First-principles data

DFT (LDA) predicts that V₅Mo₂ (I4/mmm) (in the unit cell of Ta₅Mo₂) has a density of electronic states g(E) within roughly 0.2 eV on either side of the Fermi level of 1.702 states/eV per atom.
DFT (PBEsol) gives alpha-MgH₂ (at 1.5 GPa) an average volume per atom of 10 A^3/atom. Experiment gives MgH2 (P42/mnm) at ambient pressure a volume of 10.27 Å³/atom (diffraction).
LDA (VWN) gives InRhPdZn (F4̄3m) a density of electronic states g(E) within roughly 0.2 eV on either side of the Fermi level of 0.500 states/eV per atom and an average Fermi velocity of 5.280 10⁵ m/s.
DFT (r2SCAN) predicts that Mg₂Zn₅STe₆ (R3m) has a lattice parameter a of 4.316 angstrom, a c lattice constant of 74.37 angstrom, a ρ of 4.870 g cm⁻³ and a ⟨dNN⟩ of 2.612 angstrom.
r2SCAN+SOC gives FrCsAg₂Te₂ (P3̄m1) a theoretical smallest valence-to-conduction band gap at the same k-point of 0.721 eV.
hybrid DFT (HSE06) predicts that Ac2NOBr (I-4m2) has a theoretical band gap of 1.7 eV.
TASK gives MgTl₂SiTe₄ (I4̄2m) (-1.5% [100] uniaxial strain) a theoretical smallest valence-to-conduction band gap at the same k-point of 1.690 eV.
SOGGA gives CrC (Fm3̄m) (-1.6% biaxial strain parallel to (110)) a frequency of the lowest Γ-point optical mode (negative values denote imaginary frequencies) of 490.8 cm⁻¹.
DFT (r2SCAN) gives BaLaPt4 (F-43m) (on the lattice of CaLaPt4) a ⟨dNN⟩ of 2.892 angstrom and a mean distance between the barium site and the 16 closest atoms of 3.245 angstrom.
hybrid DFT (HSE06) gives Ba₂SrCl₆ (P6̄2m) (+1.5% [11̄00]/[0001] shear strain) a theoretical band gap of 5.6 eV.
hybrid DFT (HSE06) predicts that RhP (Pnma) (in the unit cell of CoP) has a theoretical band gap of 0.0 eV. In the lab, unstrained RhP (phase not stated) shows a band gap of 0 eV (a metal, no gap).
DFT (r2SCAN) predicts that Ge₃Si (R3m) (+1% biaxial strain parallel to (0001)) has a lattice parameter a of 4.005 angstrom, a c lattice constant of 19.36 angstrom, a ρ of 4.557 g cm⁻³, a ⟨dNN⟩ of 2.423 angstrom, a shortest Si nearest-neighbour distance of 2.400 angstrom and a longest Si bond length in the first coordination shell of 2.436 angstrom.